First-principles data

At the HSE06 level, AuAgRb2I6 (#14) shows a theoretical least direct gap of 1.11 eV.
At the a Pourbaix diagram (r2SCAN, with tabulated energies of ions and oxides) level, AgYOSe (#129) shows a largest share of its atoms other than O and H that dissolve or leave as gas at pH 7 from −0.7 to 0.7 V of 67 %, a volume of the solids with oxygen that it turns into where it is least stable at pH 7 from −0.7 to 0.7 V, over its own of 0.0 and a largest driving force to decompose in water at pH 7 from −0.7 to 0.7 V of 0.38 eV per atom.
According to r2SCAN, Be2Zr (#74) has a magnetic moment of 0.00 μB per atom.
At the r2SCAN+rVV10 level, Al2AgBaGe (#129) shows a volume of 23.0 Å³ per atom.
At the r2SCAN level, LiGa(PO4)F (P-1) shows a density of 3.80 g/cm³, an energy above competing phases of -5 meV/atom and a cohesive energy of 5.04 eV/atom.
At the r2SCAN+rVV10 level, CoTeO4 (#14) shows a formation energy of -1.20 eV per atom.
At the r2SCAN level, HfMnRh2 (P4/mmm) shows a density of 11.71 g/cm³, a cohesive energy of 5.95 eV/atom and a states at Fermi level of 0.25 per eV per atom.
At the r2SCAN+U level, MnSbF7 (Cmcm) shows a magnetic moment of 0.00 μB per atom.